Computed values

Calculations on Li2O (Pn-3m) with PBEsol+SOC yield a theoretical lowest direct bandgap of 3.172 eV.

With PBE+D3(BJ), we obtain for LiTi3Se6 (P-3m1) (+2.4% biaxial strain in the (0001) plane) a lattice parameter along the a axis of 3.598 Å, a cell parameter along the c axis of 17.89 Å, a ρ_calc of 5.169 g cm⁻³, an average nearest-neighbor distance ⟨d_NN⟩ of 2.574 Å, a shortest bond length from Ti to its first coordination sphere of 2.549 Å and a d_max from Ti to its first coordination shell of 2.609 Å.

Calculations on CoAuSn8 (C222) with PBEsol yield a volume per atom of 23.2 Å3/atom.

Calculations on gamma-copper(I) chloride with PET-OMat-S (machine-learned potential) yield a volume per atom of 19.7 Å3/atom. Measurements on it find a volume of 19.90 Å³/atom (diffraction).

Calculations on SnSiGe2 (P3m1) (+1% biaxial strain in the (0001) plane) with PBE yield a volume per atom of 26.5 Å3/atom.

With rev-vdW-DF2, we obtain for germanium difluoride (P212121) (-1.5% biaxial strain in the (100) plane) (remark: doubtful) a CBM effective mass of 0.90 m_0.

With HSE06@PBE, we obtain for pyrargyrite silver thioantimonite (R3c) a theoretical VBM–CBM gap of 1.00 eV. Measurements on Ag3SbS3 (R3c) find a band gap of 1.8 eV (pyrargyrite).

With r²SCAN, we obtain for Mg3ZnSe4 (Cmmm) a softest optical mode frequency at q = 0 (negative if unstable) of 53.74 cm-1.

With PBE, we obtain for LaLu2NbO7 (Cmcm) a heat of formation of -3.41 eV per atom.

With PET-OMat-S (machine-learned potential), we obtain for GeSi3O8 (P-4) a volume per atom of 15.7 Å3/atom.

With r²SCAN+rVV10, we obtain for EuSnN2 (P3m1) a net magnetization of 1.66 Bohr magnetons per atom.

Calculations on In3Ga4AlSe8 (P3m1) with HSE06@PBE yield a theoretical VBM–CBM gap of 1.30 eV.

Calculations on VTiCN (P4/mmm) with r²SCAN yield a N(E) within ~0.2 eV of E_F of 0.515 states/eV per atom and an average v_F of 5.093 10⁵ m/s.

With PBE, we obtain for calcium chloride (Fm-3m) a bulk modulus of 39 GPa.

Calculations on Hf2ZrSnO8 (Pmm2) with PBE (remark: doubtful) yield a direction-averaged hole mass m_h (harmonic mean) of 1.786 m_0.

Calculations on Mo3ReS8 (Pmm2) (-0.5% uniaxial strain along [001]) with GFN1-xTB (tight binding) (remark: doubtful: it relaxed to a cell whose proportions differ from the given one's by over 8%) yield a N(E) within ~0.4 eV of E_F of 0.227 states/eV per atom, an E_strain of 0.171 meV per atom and a σ_uniaxial (tensile > 0) of -0.520 GPa.

With PBE, we obtain for LiNa2SbI6 (P4/m) a volume per atom of 39.9 Å3/atom.

Calculations on Ag3Cu2NiSn2 (Pmm2) (-1% biaxial strain in the (010) plane) with LDA (remark: doubtful) yield an E_strain of 1.700 meV per atom.

With GFN1-xTB (tight binding), we obtain for Mo4Se7Te (Pm) (+4.5% biaxial strain in the (001) plane) (remark: doubtful: it relaxed to a cell whose proportions differ from the given one's by over 8%) a volume per atom of 21.8 Å3/atom.

Calculations on Mo4Se3Te5 (Pm) (-3% biaxial strain in the (001) plane, other dimensions held) with rev-vdW-DF2 (remark: doubtful) yield a CBM effective mass of 0.42 m_0.

Calculations on CdGe2HfO5 (P3m1) with HSE06@PBE yield a theoretical lowest direct bandgap of 1.543 eV.

With rigid-ion Morse (force field), we obtain for high-temperature clinoenstatite (magnesium metasilicate) (C2/c) (+2% uniaxial strain along [010], other dimensions held) an E_strain of 1.581 meV per atom and a σ_uniaxial (tensile > 0) of 2.283 GPa.

With MACE-MPA-0 (machine-learned potential), we obtain for tungsten disilicide (P6/mmm) a total energy with respect to the MoSi2 structure type of 665.1 meV per atom.

Calculations on cesium cadmium fluoride (Pm-3m) (on the lattice of CsPbF3) with PET-OMat-S+D3(BJ) (machine-learned potential) (remark: without LO-TO splitting) yield a highest Γ-point phonon frequency of 186 cm-1.